Computed values

With DFT-LDA, we obtain for a (100)-oriented surface of intermetallic Y2Pt2Sn in P4/mbm (3.8 Å thick) a vacuum work function of 3.64 eV.
With DFT-LDA, we obtain for a substitutional Sn impurity at the Sb site (Sn_Sb) in Ti4AuSbN2 in P-6m2 (substitution level 1/4) (remark: doubtful: it includes the strain energy of another functional's geometry) a substitution energy E_sub of -0.32 eV.
Calculations on a substitutional Co impurity at the Fe site (Co_Fe) in intermetallic Hf2Fe2Zn in P4/mbm (substitution level 1/12) with MACE-MPA-0 (machine-learned potential) yield a substitution energy E_sub of -0.28 eV.
Calculations on a (11-20)-oriented surface of HgIn4As4Se in R3m (4.3 Å thick) with HSE yield a calculated energy band gap of 2.27 eV.
Calculations on a (10-10)-oriented surface of intermetallic PdNi5 in P-3m1 (11.0 Å thick) with r2SCAN+rVV10 yield a DOS within ~0.2 eV of EF of 1.005 states/eV per atom, a spin polarisation in the vicinity of the Fermi level of -70.50 % and a largest local magnetic moment (spin contribution) of 1.009 Bohr magnetons.
Calculations on an ultrathin sheet of ZrSe2 (zirconium selenide) in R-3m (layer count 1) with N12-SX yield a calculated energy band gap of 1.25 eV. In the lab, ZrSe2 (P-3m1) shows a band gap of 1.1 eV (film, doped, 1 layer, 300 K, ARPES).
Calculations on a (110)-oriented surface of zinc-blende ZnPo (15.5 Å thick) with r²SCAN yield an electron affinity χ of 4.03 eV.
With HSE06@PBE, we obtain for a (11-20)-oriented surface of MgS2 (magnesium sulfide) in R-3m (5.9 Å thick) an electron affinity χ of 3.37 eV.
With GGA-PBEsol, we obtain for Sr3ZnN (strontium zinc nitride) in Pm-3m a DOS within ~0.4 eV of EF of 0.759 states/eV per atom.
With GGA-PBEsol, we obtain for a (001) film of Rh (about 9 Å thick, with Pt for the outermost Rh) a vacuum work function of 5.66 eV.
Calculations on double perovskite Sr2YTaO6 with r²SCAN yield an E_f of -3.47 eV per atom.
Calculations on chalcopyrite AgGaTe2 with r²SCAN yield a cell length a of 6.368 Å and a cell parameter along the c axis of 12.12 Å. In experiments on it, a = 6.301, c = 11.96 Å (chalcopyrite, 298 K).
With r²SCAN, we obtain for a neutral N vacancy (V_N) (next to 4 Al) in AlBN2 in P-4m2 (32-atom simulation cell) an average outward displacement of the defect's nearest neighbors of -0.036 Å and a maximum host-atom displacement of 0.087 Å.
With PET-OMAD-S (machine-learned potential), we obtain for V8O (vanadium oxide) in P4_2/mnm a G_Hill of 57.54 GPa, a VRH Young's modulus of 157.2 GPa, an elastic constant C11 of 267.7 GPa, an elastic constant C12 of 168.2 GPa, an elastic constant C13 of 150.4 GPa and an elastic constant C33 of 279.1 GPa.
With SCAN, we obtain for a neutral N vacancy (V_N) (next to 4 Al) in Ga2Al4N3As3 in P3m1 (36-atom simulation cell) a DOS within ~0.4 eV of EF of 0.148 states/eV per atom.
With r2SCAN+D3(BJ), we obtain for Sb substituting for Te (site 2 of 3) in a sheet of Hf2TaS3Te3 (1 in 9) a vacuum work function of 4.72 eV.
With GGA-PBEsol, we obtain for a (110)-oriented surface of Li3SbO4 in P2/c (7.6 Å thick) a calculated lowest direct band-gap energy E_dir of 1.511 eV.
With LDA+SOC, we obtain for intermetallic ScRhCu2 in I4/mmm a DOS within ~0.2 eV of EF of 0.327 states/eV per atom and an avg. Fermi velocity vF of 4.518 10⁵ m/s.
With optB86b-vdW+SOC, we obtain for a (111)-oriented surface of Fe in Fm-3m (5.9 Å thick) (remark: doubtful) a largest local magnetic moment (spin contribution) of 1.166 Bohr magnetons.
Calculations on a (10-11)-oriented surface of GeSi5 in R32 (H-terminated 11.1 Å slab) with optB86b-vdW yield an IP of 4.80 eV.
With SCAN+rVV10, we obtain for a (10-10) surface slab of FeB2 (iron boride) (around 10 angstroms thick, outermost iron swapped out for manganese) (remark: doubtful) a net magnetization of 0.14 μ_B/atom.
With r²SCAN, we obtain for Mg4GaSn5 in P4/mmm a cell length a of 3.336 Å, a cell parameter along the c axis of 21.05 Å, a density ρ of 5.393 g/cc, an average nearest-neighbour interatomic distance of 3.157 Å and a closest atom–atom distance of 3.150 Å.
Calculations on a (110) surface slab of intermetallic ScAuZnAl (around 9 angstroms thick, outermost zinc swapped out for cadmium) with rMS-RPBEl yield a DOS within ~0.2 eV of EF of 0.397 states/eV per atom.
With DFT-LDA, we obtain for RbAuS2 (rubidium gold sulfide) in P4/mbm (remark: doubtful: it includes the strain energy of another functional's geometry) an E_f of -0.67 eV per atom.